DFT results

compound & symmetry & experiment & functional & volume [Å³ per atom] \\
\hline
monoclinic Sr₇Mo₄O₁₉ (strontium molybdenum oxide) & C2/m & - & r²SCANh & 13.1 \\
orthorhombic Y-Cd-Pb compound Y₂CdPb₃ & Cmmm & - & DFT-r2SCAN & 27.1 \\
rhombohedral InSiS₃ & R3̄ & - & HSE06+D3 & 20.7 \\
karelianite (V₂O₃) & - & volume 9.86 Å³/atom (diffraction) & DFT-r2SCAN & 9.9 \\
tetragonal Ag₂ZnSnS₄ (silver zinc tin sulfide) & I4̄2m & - & r²SCAN+rVV10 & 22.6 \\
monoclinic Y₃GaTe₂ (yttrium gallium telluride) & C2/m & - & DFT-r2SCAN & 28.6 \\
Ru2Ge3 & Pbcn & volume 15.11 Å³/atom (diffraction) & DFT-r2SCAN & 15.2 \\
orthorhombic YCoO₃ (yttrium cobalt oxide) & Pnma & - & DFT-r2SCAN & 10.2 \\
monoclinic MnBO₃ & C2/c & - & r²SCAN+U & 9.2 \\
hexagonal Gd-Bi compound Gd₅Bi₃ & P6₃/mcm & - & DFT-r2SCAN & 30.2 \\
rhombohedral ordered Mg₀.₈Zn₀.₂Se & R3m & - & HSEsol & 25.1 \\
orthorhombic Tm-Re compound Tm₃Re & Pnma & - & DFT-r2SCAN & 25.2 \\
Ca3YTi4O12 & Im-3m & - & r²SCAN+rVV10 & 11.4 \\
tetragonal NdOCl & P4/nmm & volume 18.25 Å³/atom (diffraction) & DFT-HSE06 & 18.6 \\
orthorhombic Si₂Se & Cmcm & - & B3LYP & 35.5 \\
tetragonal Li-Pu-Ir compound LiPu₄Ir₃ & I4/mcm & - & DFT-r2SCAN & 20.5 \\
CsBaNbS4 & P21/m & - & DFT-r2SCAN & 34.0 \\
monoclinic SrPbO₂ (strontium lead oxide) & P2₁/c & - & r²SCAN+rVV10 & 17.8 \\
tetragonal Y₄Bi₃Te (yttrium bismuth telluride) & I4/mmm & - & rev-vdW-DF2 & 30.5 \\
tetragonal NdScSb (neodymium scandium antimonide) & I4/mmm & - & DFT-r2SCAN & 27.6 \\
orthorhombic SrAl₂S₄ (strontium aluminum sulfide) & Cccm & - & r²SCAN+rVV10 & 23.2 \\
orthorhombic Rb₂BaO₂ (rubidium barium oxide) & Pbcn & - & PBE0 & 25.9 \\
Cu5FeO8 & F-43m & - & r²SCAN+U & 10.1 \\
Li3ScBr6 & C2 & - & DFT-HSE06 & 26.3 \\
tetragonal Ni-Rh-Al compound Ni₃RhAl₄ & P4/mmm & - & DFT-r2SCAN & 12.1 \\
rhombohedral Hf₆O (hafnium oxide) & R3̄ & - & DFT-r2SCAN & 19.4 \\
orthorhombic MgSnO₃ (magnesium tin oxide) & Pnma & - & DFT-r2SCAN & 11.0 \\
SbTeSe3 & P-1 & - & vdW-DF-cx & 26.9 \\
rhombohedral Li₂SrZn₂Si₂ (lithium strontium zinc silicide) & R3̄m & - & DFT-r2SCAN & 18.9 \\
orthorhombic BaSrTa₂O₇ (barium strontium tantalum oxide) & Immm & volume 14.35 Å³/atom (diffraction) & DFT-r2SCAN & 14.4 \\
trigonal Zr-Tc-Zn compound Zr₃Tc₂Zn & P3̄m1 & - & DFT-r2SCAN & 17.9 \\
trigonal CoPd₂F₉ (cobalt palladium fluoride) & P321 & - & DFT-r2SCAN & 13.3 \\